Simulation summary

1. cubic Be₄STe₃ (P4̄3m, #215): DFT (PBEsol) V/N 19.9 Å³ per atom
2. rock-salt BaS (Fm3̄m, #225), +1.6% (001) biaxial strain: PBE+D3(BJ) V/N 33.4 Å³ per atom; vs experiment: unstrained BaS (Fm-3m): volume = 32.58 Å³/atom (diffraction)
3. zinc-blende AsIn: DFT (PBE) V/N 29.6 Å³ per atom; vs experiment: volume = 27.79 Å³/atom (diffraction)
4. CsCl-type GaRu, cell parameters taken from RuAl: DFT (PBEsol) c44 133.4 GPa, Poisson's ratio (Hill) 0.306, longitudinal wave speed cL in a polycrystal 6.019 km/s, S-wave velocity of the polycrystalline material 3.181 km/s, Debye temperature from elastic constants 448.2 K
5. hcp Sc, P = 4.5 GPa: DFT (PBEsol) cell parameter a 3.206 Å, lattice parameter c 4.958 Å, D_calc 3.383 g/cm^3, mean nearest-neighbour distance 3.094 Å, shortest Sc nearest-neighbour distance 3.094 Å, maximum distance from Sc to its first-shell neighbors 3.206 Å; vs experiment: Sc (P63/mmc) at ambient pressure: a = 3.31, c = 5.27 Å (293 K); Sc (α, P63/mmc) at ambient pressure: density = 2.99 g/cm³ (293 K)
6. RbAg3Cl4 (Pm-3m): DFT-LDA electron band mass 0.26 m_0
7. AuCu3-type Bi₃La: PET-OMAD-S (machine-learned potential) B0 51 GPa
8. trigonal CdMgS₃Zn (P3m1, #156): GW (G0W0 from PBE) calculated VBM–CBM gap 2.83 eV
9. HfSiC2 (P-4m2), +1.5% biaxial strain in the (001) plane: PBE0 (remark: doubtful: the step to a band edge, which was taken from another method's bands, may not hold here) calculated lowest direct band-gap energy E_dir 1.417 eV
10. trigonal NTaW (P3m1, #156): WC formation energy per atom -0.59 eV per atom
11. Be (P63/mmc), -2.4% uniaxial strain along [0001]: DFT (PBEsol) average DOS within approximately ±0.2 eV of the Fermi level 0.065 states/eV per atom, polarization-averaged intraband plasma energy 6.057 eV, Drude ħω_p (ab-plane component) 6.471 eV, c-axis Drude plasma frequency 5.130 eV, orientationally averaged ρλ figure of merit 17.03 10⁻¹⁶ Ω m², basal-plane resistivity scaling figure of merit (ρ0λ) 15.32 10⁻¹⁶ Ω m²
12. hcp Cd (P6₃/mmc, #194), -0.75% (101̄0) biaxial strain: RPBE+D3 average Fermi velocity 11.82 10⁵ m/s, average of the two in-plane principal stresses (tension taken as positive) -0.404 GPa